First-principles data

| formula | space group | system | theory | remark | result | experimental value |
|---|---|---|---|---|---|---|
| C₂MoSi | P6₃mc, hexagonal | - | DFT-PBEsol | - | mean density of states in a window of roughly ±0.4 eV centred on E_F 0.453 states/eV per atom | - |
| LiSbO3 | R-3 | (11-20) surface, 10.4 Å film | DFT-r2SCAN | - | mean nearest-neighbor separation 1.957 Å; film thickness (nucleus to nucleus) 9.964 Å; closest atom–atom distance 1.861 Å | - |
| HfSeTe | - | Cl at the Te position in a sheet, Cl doping level: 14.3% | DFT-PBE | doubtful | electron work function 4.54 eV | - |
| L10 GaMn(101) surface | P4/mmm, tetragonal | 6.5-Å-thick slab | DFT-PBEsol | - | magnetic moment 1.43 μB per atom | - |
| LaO₂Rb(112̄0) surface | R3̄m, rhombohedral | 5.6-Å-thick slab | AM05 | - | surface energy 0.96 J m⁻² | - |
| N₄NbO₄Ta₃ | Cm, monoclinic | - | DFT-r2SCAN | - | calculated largest energy gap near the Fermi level 2.381 eV; calculated energy of the lowest unoccupied state relative to the highest occupied state 2.381 eV | - |
| MgO₂Zn(101̄0) surface | R3̄m, rhombohedral | 5.3-Å-thick slab | HSE06@PBE | - | calculated minimum direct band gap 2.665 eV | MgO2Zn (alloy, P63mc): band gap 4.5 eV (film) |
| Ga₂O₃(112̄0) surface | R3̄, rhombohedral | 10.2-Å-thick slab | r²SCAN+D4 | doubtful: the cell isn't fully relaxed | ionization energy 7.99 eV | - |
| Al₂InN₅Sc₂ | R3m, rhombohedral | Pb at the In position, 1-in-4 replacement | DFT-PBE | doubtful: it includes the strain energy of another functional's geometry | energy of substitution 2.81 eV | - |
| MoNbS₄ | Cm, monoclinic | - | r²SCAN+D3(BJ) | - | lattice constant a 12.16 Å; lattice parameter b 3.262 Å; lattice parameter c 5.656 Å; interaxial angle β in the conventional cell 98.95 degrees | - |
| Mg₆S₅Se | P3m1, trigonal | - | DFT-PBE | - | calculated largest energy gap near the Fermi level 2.877 eV; calculated energy of the lowest unoccupied state relative to the highest occupied state 2.877 eV | - |
| LaNaO₈W₂ | C2, monoclinic | neutral vacancy on the W sublattice (site 1 of 2), 24-atom supercell | vdW-DF-cx | - | total spin moment per cell 2 μB; maximum atom-resolved spin moment 0.480 μB | - |
| C₅Si₄Sn | P3m1, trigonal | B at the Si position (site 3 of 4), 1-in-12 replacement | optB88-vdW | doubtful: it includes the strain energy of another functional's geometry | energy of substitution 2.25 eV | - |
| GeSb₄Se₆SnTe₂ | - | ultrathin sheet | PET-OMAD-S (machine-learned potential) | - | formation energy from the elements -0.21 eV per atom | - |
| In2S3 | R-3m | sheet, 3 layers | DFT (LDA) | - | conduction band minimum below the vacuum level 6.19 eV | - |
| η2-AlCu(100) surface | C2/m, monoclinic | 15.9-Å-thick slab | DFT-PBE | - | electron work function 4.02 eV | - |
| MnNi₃ | - | (111)-oriented film, around 8 angstroms thick, outermost nickel swapped out for platinum | DFT-PBEsol | - | mean nearest-neighbor separation 2.448 Å; thickness d from the bottommost to the topmost atom 6.335 Å; shortest interatomic distance between a substituted site and the remainder of the film 2.484 Å | - |
| S₄SnZr | P2/m, monoclinic | ultrathin sheet, 1-layer slab | DFT (LDA) | - | conduction band minimum below the vacuum level 6.54 eV | - |
| BiSb3Se2Te4 | Pm | - | DFT-PBE | - | mean bond length at the Sb site for 6-fold coordination 3.069 Å | - |
| AlAsGa₃P₃ | Amm2, orthorhombic | - | HSE03 | - | calculated band gap E_g 1.79 eV | - |
| O₃SnSr | Imma, orthorhombic | - | DFT-r2SCAN | - | lattice constant a 5.718 Å; lattice parameter b 8.050 Å; lattice parameter c 5.763 Å | - |
| Cd₂O₇Zn₅ | R3m, rhombohedral | neutral vacancy on the Zn sublattice (site 3 of 5), relative to the pure elements, supercell of 42 atoms | MACE-MPA-0 (machine-learned potential) | - | formation enthalpy 4.93 eV | - |
| C₂Hf₂N₃Ti₃ | R3m, rhombohedral | Cl at the N position (site 1 of 3), Cl doping level: 11.1% | DFT-PBE | - | mean density of states in a window of roughly ±0.4 eV centred on E_F 0.303 states/eV per atom | - |
| AlBiInSb(112̄0) surface | R3m, rhombohedral | 9.2-Å-thick slab | DFT-PBE | - | conduction band minimum below the vacuum level 3.84 eV | - |